Calculations on Al4B4N4AsP3 (P-6m2) with LDA yield a volume of 14.2 Å³/atom.

With PET-OMat-S (machine-learned potential), we obtain for NiIr2 (P-3m1) a volume of 13.5 Å³/atom.

Calculations on Sn3Se2S4 (P-1) with r²SCAN+D3(BJ) yield a volume of 24.1 Å³/atom.

Calculations on Pd3PtGe2Si2 (Pm) with PBEsol yield a volume of 15.3 Å³/atom.

Calculations on Ga2S2Se (Imm2) with PBE yield a volume of 24.0 Å³/atom.

Calculations on Zr4HfN5 (Immm) with RPBE yield a volume of 12.3 Å³/atom.

With PET-OMAD-S (machine-learned potential), we obtain for rock-salt SnP (Fm-3m) a volume of 20.9 Å³/atom.

Calculations on Hf2CSi (Imm2) with SevenNet-0 (machine-learned potential) yield a volume of 14.7 Å³/atom.

Calculations on HfNCl (Pmmn) with PBE+D3(BJ) yield a volume of 19.1 Å³/atom.

Calculations on GaInSSe (R3m) with PBEsol+D3(BJ) yield a volume of 23.7 Å³/atom.

Calculations on RbGeBrI2 (Cm) with PBEsol yield a volume of 37.5 Å³/atom.

With PBE, we obtain for In2AsP (P-4m2) a volume of 28.0 Å³/atom.

Calculations on Hf2SiGe3N8 (Cm) with SevenNet-l3i5 (machine-learned potential) yield a volume of 11.2 Å³/atom.

With LDA, we obtain for Zr2O2STe (P21) a volume of 16.4 Å³/atom.

With PBE+U, we obtain for zircon-type VBiO4 a volume of 15.2 Å³/atom. In the lab, VBiO4 (I41/amd) shows a volume of 14.63 Å³/atom (diffraction).

With PBEsol, we obtain for Ni2Pd (Immm) a volume of 11.9 Å³/atom.

With PBEsol, we obtain for HfS2 (Pca21) a volume of 19.1 Å³/atom.

With PBEsol, we obtain for In4PAs2Sb (Cmmm) a volume of 23.2 Å³/atom.

With r²SCAN, we obtain for wurtzite GaSb (P63mc) a volume of 28.8 Å³/atom.

Calculations on Ti6BGa2 (P-62m) with PET-OMAD-S (machine-learned potential) yield a volume of 14.9 Å³/atom.

Calculations on Sb2Te3 (Pnma) with revPBE+D3(BJ) yield a volume of 31.2 Å³/atom. Experiment gives Sb2Te3 (R-3m) a volume of 31.24 Å³/atom (diffraction).

Calculations on TiVO4 (Pc) with SevenNet-l3i5 (machine-learned potential) yield a volume of 10.5 Å³/atom.

With PET-MAD-S 1.6 (machine-learned potential), we obtain for In8CuAu (C222) a volume of 23.8 Å³/atom.

With r²SCAN, we obtain for Cr2Nb2CN (P4mm) a volume of 11.3 Å³/atom.

Calculations on B20-type MnGe with SevenNet-l3i5 (machine-learned potential) yield a volume of 13.5 Å³/atom.

Calculations on Ti4LaPb2NaO12 (P-42m) with PBE yield a volume of 12.2 Å³/atom.

With PET-OMAD-S (machine-learned potential), we obtain for HfZrSi2 (P21/m) a volume of 17.0 Å³/atom.

Calculations on CoTiSi (Pnma) with SevenNet-l3i5 (machine-learned potential) yield a volume of 12.9 Å³/atom.

Calculations on GeSc2Se2Te2 (Pmm2) with PBE yield a volume of 26.9 Å³/atom.

With PBEsol, we obtain for Co2NiSi6 (Immm) a volume of 12.7 Å³/atom.

Calculations on Sn2HfS4Se2 (Cm) with PET-OMat-S+D3(BJ) (machine-learned potential) yield a volume of 23.2 Å³/atom.

With PBEsol, we obtain for Sn4Se7S (R3m) a volume of 26.0 Å³/atom.